First-principles data

[hybrid DFT (HSE06)] CaZn2O3 (Cmc21): calculated energy gap = 3.46 eV
[Boltzmann equation in the hybrid HSE06] monoclinic HgCu₂SiSeS₃ (Cm), temperature: 300: orientationally averaged κ_ph at T = 300 K from the BTE with HSE06 force constants = 1.67 W/(m K), smallest eigenvalue of κ_lat (HSE06, phonon BTE, T = 300 K) = 1.05 W/(m K), ratio of largest to smallest principal lattice thermal conductivity at 300 K from the phonon Boltzmann equation at the HSE06 level = 1.91, average phonon linewidth-to-frequency ratio at 300 K from the Boltzmann transport equation with HSE06 = 4.27 %
[DFT (r2SCAN)] rhombohedral Ir₉Y₂B₆ (R3̄m): E_f = -0.64 eV atom⁻¹
[DFT (r2SCAN)] Zn3BeS4 (I-42m), temperature: 300: r2SCAN BTE lattice thermal conductivity along c at 300 K = 19.63 W/(m K), increase in κ_L from natural abundance to isotopically pure at 300 K in r2SCAN = 6.33 %
[r2SCAN+rVV10] monoclinic As₂Te₃ (P2₁/c): volume per atom = 30.8 A^3/atom [experiment: As2Te3 (C2/m): volume = 28.35 Å³/atom (300 K, diffraction)]
[r2SCAN+rVV10] trigonal AgErTe₂ (P3m1): volume per atom = 30.8 A^3/atom
[r2SCANh, of the electrons alone, at long wavelengths] monoclinic W₄Ba₇O₁₉ (C2/m): birefringence δ = 0.092, optical refractive index = 2.037
[r2SCAN+rVV10] monoclinic Mo₂HfO₈ (C2/c): volume per atom = 12.7 A^3/atom
[ensemble Monte Carlo (on r2SCAN's valleys corrected by HSE06)] tetragonal Ga₂CuAsS₂ (I4̄m2): average electron transit velocity for the first 50 nm traveled in a 100 kV/cm field at 600 K = 2.19 10⁷ cm/s, electron v_d at 100 kV/cm, 600 K = 0.59 10⁷ cm/s
[DFT (r2SCAN)] Zn2SiO4 (I-42d), (110) surface: ionisation energy = 7.92 eV
[G0W0 from r2SCAN] cubic Zr₃ScN₄ (Pm3̄m): inelastic lifetime τ of 2 eV electrons in the G0W0 approximation = 6.7 fs, G0W0 electron inelastic mean free path at 2 eV = 5.3 nm, G0W0 electron inelastic mean free path at 5 eV = 1.4 nm, hot-hole lifetime at 2 eV (G0W0) = 6.5 fs, hole IMFP at 2 eV (G0W0) = 5.6 nm
[r2SCAN with the gap of HSE06, with independent particles] K2Cd3GeAs4 (Ibam): imaginary refractive index k of the film at 193 nm = 2.39, thin-film refractive index (n) at λ = 193 nm = 1.19, thickness for OD 3 at 193 nm = 46 nm
[r2SCAN, harmonic] Hg2In2S (R-3m): r²SCAN maximum phonon frequency ω_max = 208 cm^-1, minimum r2SCAN phonon frequency at cell-doubling zone-boundary points (negative if imaginary) = 25 cm^-1, high-to-low edge ratio of the lowest-lying vibrational band gap at the r2SCAN level (1 if no gap opens) = 1, r2SCAN rms vibrational amplitude of In per Cartesian direction at 0 K = 0.0481 Å, centroid of the In-projected phonon DOS calculated with r2SCAN = 78 cm^-1, indium mean force constant ⟨F⟩ calculated with r2SCAN = 47 N/m
[DFT (r2SCAN)] Hf2ZrN4 (Pnma): ε_∞ (r2SCAN) = 9.05
[DFT (r2SCAN)] cubic ordered Hf₀.₂₅Zr₀.₇₅C (Pm3̄m): net magnetization = 0.00 μB/atom
[Meep, on r2SCAN] S-phase Al₂CuMg: extinction ratio of the wire-grid polariser at a wavelength of 365 nm = 31.7 dB, wire-grid transmission for the passed polarisation at 365 nm = 79 %